CsRbSnI6 (P42/mmc) by DFT (PBE) (remark: doubtful: it includes the strain energy of another functional's geometry) -> formation energy per atom -1.05 eV/atom
ZrTaSi2 (Pmmm, No. 47) by DFT (PBE) (remark: doubtful: it includes the strain energy of another functional's geometry) -> formation energy per atom -0.36 eV/atom
titanium monocarbide (P6_3/mmc, No. 194) by DFT (PBE) -> formation energy per atom -0.66 eV/atom [observed: TiC (Fm-3m): formation enthalpy = -0.956 eV/atom (298 K, composition TiC0.996, corrected with newer TiO2 formation heat, combustion calorimetry)]
TiPt3Se4Te4 (P3m1, No. 156) by SevenNet-l3i5 (machine-learned potential) (remark: doubtful: it includes the strain energy of another functional's geometry) -> formation energy per atom -0.44 eV/atom
TaWS2Se2 (P-6m2, No. 187) by PET-OMat-S (machine-learned potential) (remark: doubtful: it includes the strain energy of another functional's geometry) -> formation energy per atom -0.74 eV/atom
cesium bromide (F-43m, No. 216) by r2SCAN+D3(BJ) -> formation energy per atom -2.02 eV/atom [observed: CsBr (Pm-3m): formation enthalpy = -405.8 kJ/mol, or -2.103 eV/atom (298.15 K, evaluated thermochemical data)]
TaMoS4 (P-6m2, No. 187) by PBE+D3(BJ) -> formation energy per atom -1.07 eV/atom
ScSb3Se2Te4 (Pm, No. 6) by DFT (PBE) (remark: doubtful: it includes the strain energy of another functional's geometry) -> formation energy per atom -0.47 eV/atom
WMoP3As (Cm, No. 8) by WC (remark: doubtful: it includes the strain energy of another functional's geometry) -> formation energy per atom -0.45 eV/atom
Ga3Al3As2PSb3 (P31m, No. 157), P31m chemical order, 33% hetero-pairs by PBE+D3(BJ) (remark: doubtful: it includes the strain energy of another functional's geometry) -> formation energy per atom -0.20 eV/atom
ReMoO6 (P4/mbm) by r2SCAN meta-GGA -> formation energy per atom -1.86 eV/atom
Sc3AlIn2N6 (P31m) by PET-OMat-S (machine-learned potential) -> formation energy per atom -1.08 eV/atom
CdS (P-6m2) by optB88-vdW -> formation energy per atom -0.54 eV/atom [observed: CdS (α, wurtzite, P63mc): formation enthalpy = -34.5 kcal/mol (298 K)]
ZrTiN2 (R-3m) by r2SCAN meta-GGA -> formation energy per atom -1.93 eV/atom
Co3CdN (Pm-3m, No. 221), ferromagnetic configuration by r2SCAN meta-GGA (remark: doubtful: it includes the strain energy of another functional's geometry) -> formation energy per atom 0.04 eV/atom
MnFe2CoGe2 (P3m1, No. 156) by LAK (remark: doubtful: it includes the strain energy of another functional's geometry) -> formation energy per atom 0.21 eV/atom